Simulation summary

Compound; Space group; System; observed; Functional; Remark; Result
PbO; Pmn21; -; -; rev-vdW-DF2; doubtful; CBM effective mass 0.29 m_e
cubic CaSiO3 perovskite; Pm-3m; -; bulk modulus = 236 GPa (cubic perovskite, 300 K, isothermal, third-order Birch-Murnaghan fit, P-V equation of state); AFQMC; -; bulk modulus B_0 242 GPa
MgSiO3 post-perovskite; Cmcm; -; MgSiO3 (Pbca): volume = 10.39 Å³/atom (diffraction); PBEsol; -; atomic volume 8.2 Å^3/atom
RhIn2; P4/mmm; -; -; PBEsol; -; near-Fermi-level density of states (DOS, window half-width ≈ 0.4 eV) 0.487 states/eV per atom
NbAs2; C2/m; -; -; PBEsol+DMFT; -; "largest long-lived d-shell local moment in the paramagnetic state 0.004 Bohr magnetons; largest instantaneous d-electron local moment 1.710 Bohr magnetons; mass enhancement m*/m 1.059"
Hf4Fe3Ir; P4/mmm; -; -; LDA; -; calculated band gap E_g 0.00 eV
NiSnN2; I-42d; -; -; r2SCAN; doubtful: a missing or small moment may come from starting with too little spin, or none; near-Fermi-level density of states (DOS, window half-width ≈ 0.4 eV) 0.681 states/eV per atom
HgGeS; Pmmn; -; -; PET-OMAD-S+D3(BJ) (machine-learned potential); -; atomic volume 20.5 Å^3/atom
ordered Cd0.5Zn0.5S; R3m; -; -; LDA; -; hole eff. mass (directional harmonic avg.) 0.345 m_e
Sc2Pt2Pd2ZnCd; P-4m2; 1/1 SL; -; r2SCAN; -; "crystallographic density D_x 11.02 g/cm^3; ⟨d_NN⟩ 2.779 angstrom; length of lattice vector a 4.190 angstrom; lattice constant c 7.471 angstrom; average bond length from Zn to its 12 closest atoms 2.824 angstrom; average bond length from Cd to its 12 closest atoms 2.895 angstrom"
VS2; P-3m1; -; -; r²SCAN+D3(BJ); -; near-Fermi-level density of states (DOS, window half-width ≈ 0.4 eV) 0.612 states/eV per atom
Ir2SnGe; P-6m2; 3 + 3 superlattice; -; PBEsol; -; atomic volume 17.7 Å^3/atom
ordered YSn0.5Ge0.5; C2/m; 2/2 SL; -; r2SCAN; -; atomic volume 25.1 Å^3/atom
Sr2MnZnO2S2; P3m1; -; -; TM; -; atomic volume 19.4 Å^3/atom
sylvite (KCl); -; -; volume = 31.08 Å³/atom (298 K, diffraction); r2SCAN; -; atomic volume 31.2 Å^3/atom
InS; Pnnm; -; formation enthalpy = -138.1 kJ/mol (298.15 K); RPA@r²SCAN; -; formation energy -0.74 eV atom⁻¹
Rh2AlGa; Fm-3m; 1 + 1 superlattice; -; r2SCAN; -; near-Fermi-level density of states (DOS, window half-width ≈ 0.4 eV) 0.369 states/eV per atom
Co2NiCuIn4; Pmm2; -; -; HSE06; doubtful; formation energy -0.04 eV atom⁻¹
Zr2HfGeO8; I-4; 1 + 1 superlattice; -; HSE06; -; calculated band gap E_g 5.93 eV
ordered Mg0.5Zn0.5O; P3m1; 3/3 SL; -; PET-OMat-S+D3(BJ) (machine-learned potential); -; "Hill shear modulus 44.64 GPa; VRH Young's modulus 119.7 GPa; Poisson's ratio (Hill) 0.341; longitudinal wave speed c_L in a polycrystal 6.634 km/s; polycrystalline transverse sound velocity 3.259 km/s; elastic-constant Debye temperature T_D 475.7 K"
V2RuPt; Pmmm; 1/1 SL; -; LAK; -; near-Fermi-level density of states (DOS, window half-width ≈ 0.4 eV) 1.117 states/eV per atom
HfZrTi2Ge2; P21/m; 2/2 SL; -; PET-OMAD-S (machine-learned potential); -; bulk modulus B_0 120 GPa
InBAl4P2Sb4; Pmm2; 2 + 2 superlattice; -; r2SCAN; -; average bond length from B to its 4 closest atoms 2.331 angstrom
In2GaAlSb4; Cm; -; -; r2SCAN; -; atomic volume 32.1 Å^3/atom
ZrTiSSe3; Cm; -; -; r2SCAN; doubtful: it includes the strain energy of another functional's geometry; formation energy -1.47 eV atom⁻¹
SrAgIn2Sn; I4mm; -; -; r2SCAN; -; formation energy -0.43 eV atom⁻¹
Ga2TeSe; -; sheet, two layers, parallel, Se over a hollow; -; PBEsol+D3(BJ); -; calculated band gap E_g 0.92 eV
AuIn2Sn2Sb; P2/m; 1 + 1 superlattice; -; v2-sregTM; -; near-Fermi-level density of states (DOS, window half-width ≈ 0.4 eV) 0.413 states/eV per atom
Fe2MnPt2Ni; P4mm; -; -; r2SCAN; not the ground state; magnetic moment 1.95 μB per atom
ScSeF; P4/nmm; -; -; HSE06; -; CBM effective mass 0.44 m_e
SrCaAg2AsP; P3m1; 1 + 1 superlattice; -; HSE06; -; formation energy -0.84 eV atom⁻¹
AlAg; P-6m2; 3/3 SL; -; r2SCAN; -; "crystallographic density D_x 6.742 g/cm^3; ⟨d_NN⟩ 2.800 angstrom; length of lattice vector a 2.895 angstrom; lattice constant c 13.73 angstrom; average bond length from Al to its 12 closest atoms 2.846 angstrom; average bond length from Ag to its 12 closest atoms 2.883 angstrom"